TiN [Fm-3m], (221) surface, unreconstructed, vicinal to N-ended (111), lowest-energy edge termination in PBEsol at midway chemical potentials, whose least coordinated atom is N with 3 neighbours, with 0.67 fewer N atoms per period than the crystal and its terraces would have | RPBE on rescaled PBEsol geometries (remark: not checked against measurements) | workfunction 4.68 eV [measured: TiN (Fm-3m): work function = 4.7 eV]
IrAl [Pm-3m, no. 221], (210) facet, outer planes as cut: Ir/Al/Ir/Al at depths of 0.0/0.7/1.3/2.0 Å | RPBE//rev-vdW-DF2 (remark: not checked against measurements) | workfunction 4.46 eV
iridium [Fm-3m, no. 225], (211) facet | optB88-vdW//rev-vdW-DF2 (remark: not checked against measurements) | workfunction 5.53 eV [measured: Ir (fcc, Fm-3m): work function = 5.3 eV (polycrystal)]
CuAl2 [I4/mcm], (111) surface, outer planes as cut: Al/Cu2/Al/Al2 at depths of 0.0/0.2/0.4/1.0 Å, axes: 6.0 × 6.0 × 4.9 Å | RPBE//rev-vdW-DF2 (remark: not checked against measurements) | workfunction 4.06 eV
S(0.25 ML)/Cu(111) | RPBE (remark: the added element's arrangement is assumed) | workfunction 5.42 eV
PdAl [P213], (210) surface, outer planes as cut: Al/Pd/AlPd/AlPd at depths of 0.0/0.1/0.3/1.8 Å | RPBE//rev-vdW-DF2 (remark: not checked against measurements) | workfunction 4.10 eV
molybdenum [Im-3m, no. 229], (301) facet, miscut from (100), without reconstruction | LDA on rescaled PBEsol geometries (remark: not checked against measurements) | workfunction 4.17 eV [measured: Mo (Im-3m): work function = 4.5 eV (polycrystal, Kelvin probe)]
aluminium [Fm-3m, no. 225], cleavage along a (111) plane doped with Nb at Al sites, Nb at the cleaved surface after relaxation, Nb areal density 3.63 nm⁻², i.e. 1 per 4 in-plane primitive cells, uncharged cell, interlayer spacing 2.30 Å at the cut | DFT (r2SCAN) | workfunction (of the face with Nb) 4.16 eV
vanadium trialuminide [I4/mmm, no. 139], (103) facet, outer planes as cut: Al/Al/Al/V at depths of 0.0/0.6/1.1/1.7 Å, axes: 3.8 × 3.8 × 8.3 Å | optB88-vdW//rev-vdW-DF2 (remark: not checked against measurements) | workfunction 3.97 eV
tantalum trialuminide [I4/mmm, no. 139], (110) facet, outer planes as cut: Al2/AlTa/Al2/AlTa at depths of 0.0/1.4/2.7/4.1 Å, axes: 3.8 × 3.8 × 8.6 Å | rev-vdW-DF2 (remark: not checked against measurements) | workfunction 4.02 eV [measured: Al3Ta (phase not stated): work function = 3 eV (1500 K, approximate)]
iridium monosilicide [Pnma, no. 62], (101) facet, outer planes as cut: Si/Ir2/Ir2/Si at depths of 0.0/0.2/1.9/2.1 Å, axes: 5.6 × 3.3 × 6.3 Å | optB88-vdW//rev-vdW-DF2 (remark: not checked against measurements) | workfunction 5.12 eV [measured: IrSi (Pnma): work function = 5.08 eV (photoemission in UHV)]
bare Co(0001) | PBEsol on r2SCAN+rVV10 geometries | workfunction 5.10 eV
tantalum disilicide [P6_422, no. 181], (10-12) facet, outer planes as cut: Si2/Si/TaSi/Ta at depths of 0.0/0.5/0.9/1.3 Å | rev-vdW-DF2 (remark: not checked against measurements) | workfunction 4.93 eV [measured: TaSi2 (P6222): work function = 4.71 eV (298 K)]
elemental ruthenium [P6_3/mmc, no. 194], (10-15) facet, outer planes as cut: Ru/Ru/Ru/Ru at depths of 0.0/0.7/0.8/1.5 Å | rev-vdW-DF2 (remark: not checked against measurements) | workfunction 4.87 eV [measured: Ru (hexagonal close packed, P63/mmc): work function = 4.71 eV]
bare RuO2(110) | RPBE (remark: the slab's magnetism may be an artefact) | workfunction 5.34 eV
Ni2Al3 [P-3m1, no. 164], (10-11) facet, outer planes as cut: Al/Al2/Ni/Ni at depths of 0.0/0.1/1.4/1.5 Å, axes: 4.0 × 4.0 × 4.9 Å | r2SCAN+rVV10//rev-vdW-DF2 (remark: not checked against measurements) | workfunction 3.71 eV